Calculated properties

PdNiAu6 [I4/mmm, no. 139] | r2SCAN | bulk modulus 162 GPa
SrMgPd2(11-20) [R-3m, no. 166], d_slab = 9.0 Å | N12 (remark: doubtful) | density of states within about 0.2 eV of the Fermi level 0.370 states/eV per atom
Sc3Te4 [C2/m, no. 12] | SOGGA | density of states within about 0.2 eV of the Fermi level 0.527 states/eV per atom
Sc4InAl2N7 [Cm, no. 8], neutral In_Sc (site 1 of 4), 42-atom supercell, elemental reference states | r2SCAN+rVV10 | defect formation energy 4.8 eV
SrAg5Se4 [Immm, no. 71], neutral V_Ag (4-fold site), 30-atom host supercell | HSE06 | density of states within about 0.4 eV of the Fermi level 0.340 states/eV per atom
Zr5RuFe4(101) [P4/mmm, no. 123], d_slab = 6.2 Å | HSE06 | density of states within about 0.2 eV of the Fermi level 0.400 states/eV per atom | spin polarisation near the Fermi level 11.06 % | largest spin moment on one atom 3.126 μB
CoAg7 [Fmmm, no. 69] | PBEsol | net moment 0.2 μB/atom
PtCu3(11-20) [R-3m, no. 166], d_slab = 4.0 Å | r2SCAN | calculated band gap 0.0 eV; vs expt.: bulk PtCu3 (disordered fcc (A1), Fm-3m): band gap = 0 eV (metallic, no gap)
Mg6RhBi2(10-10) [P-62m, no. 189], d_slab = 14.0 Å | HSE06 (remark: doubtful: it includes the strain energy of another functional's geometry) | surface energy 0.4 J/m2
Zr4Nb4Bi3Sb [Amm2, no. 38] | PET-OMat-S (machine-learned potential) | volume 22 Å³/atom
W6Mo [Fmmm, no. 69] | GFN1-xTB (tight binding) | bulk modulus 243 GPa
Y4CoPd [C2/c], (001) surface, 10.2 Å film | HSE06 | density of states within about 0.2 eV of the Fermi level 0.769 states/eV per atom
Ru2NiPtAl4 [Cmmm] | r2SCAN-L (remark: doubtful: it includes the strain energy of another functional's geometry) | energy of mixing from RuPtAl2 and RuNiAl2 in the P4/mmm structure -0.667 meV/atom
InSnSb(11-20) [P3m1, no. 156], d_slab = 6.4 Å | PBEsol | density of states within about 0.2 eV of the Fermi level 0.358 states/eV per atom
Mn2InTaO6 [R3, no. 146], neutral Ta_Mn (6-fold site), 40-atom host supercell | r2SCAN (remark: doubtful: the moment doesn't fit the electron count, so bands are partly filled on this k-mesh) | calculated widest gap near the Fermi level 0.869 eV | calculated gap between filled and empty levels 0.000 eV
post-perovskite calcium metastannate(110), d_slab = 12.0 Å | optB86b-vdW | ionization energy 5.8 eV; vs expt.: CaSnO3 (Pnma): ionisation energy = 8.305 eV (film, 12 nm, in situ UPS)
Ca2Co3O8 [C2/m, no. 12] | HSE06 | density of states within about 0.4 eV of the Fermi level 0.013 states/eV per atom | largest spin moment on one atom 0.916 μB
Ti3B4 [C2/m, no. 12], Cd_Ti (7-fold site), 1 in every 15 substituted | HSE06 | density of states within about 0.4 eV of the Fermi level 0.248 states/eV per atom
Mn3Sn2 [R-3m], (10-11) surface, 4.5 Å film | r2SCAN (remark: not the ground state; doubtful) | work function 4.3 eV
Pt2Se3Te [P2/m, no. 10], nanosheet, number of layers: 1 | optB88-vdW | electron affinity 4.7 eV
La2Au4Ag3(001) [Fmmm, no. 69], d_slab = 7.2 Å | HSE06 (remark: doubtful) | work function 3.7 eV
CoNiAs(110) [F-43m, no. 216], d_slab = 3.8 Å | HSE06 | work function 4.6 eV
RuRh2Pt [I-4m2, no. 119], neutral Pt_Ru, 32-atom supercell, elemental reference states | PBEsol | defect formation energy -0.2 eV
Ag2RhCl6 [R-3] | BEEF-vdW | density of states within about 0.2 eV of the Fermi level 1.171 states/eV per atom
D024 TiPt3(0001) [P63/mmc, no. 194], d_slab = 15.7 Å | r2SCAN | surface energy 2.0 J/m2
CeCu2In [Fm-3m], Fe substituting for Cu, 1 in 16 | PET-OMat-S (machine-learned potential) | substitution energy 1.0 eV
GaAlSb2 [Pmm2, no. 25], Pb_Ga (site 3 of 3), 1 in every 6 substituted | r2SCAN | calculated widest gap near the Fermi level 0.307 eV | calculated gap between filled and empty levels 0.000 eV
ilmenite zinc tin trioxide(10-11), d_slab = 8.7 Å | HISS | electron affinity 4.7 eV
Cu2ZnSnSe3Te [Cm, no. 8] | PBEsol | density of states within about 0.4 eV of the Fermi level 0.157 states/eV per atom
B2 VRu(110), d_slab = 8.4 Å | HSE06 | calculated band gap 0.0 eV; vs expt.: bulk VRu (CsCl type, Pm-3m): band gap = 0 eV (a metal, no gap)
HfTiMoSi6 [P2, no. 3], neutral Hf_Mo, 36-atom host supercell | r2SCAN | density of states within about 0.4 eV of the Fermi level 0.271 states/eV per atom
Sr2MgZn4Si3 [P-4m2], neutral N interstitial, 30-atom cell, from the pure elements | PET-MAD-S 1.6 (machine-learned potential) | defect formation energy -0.4 eV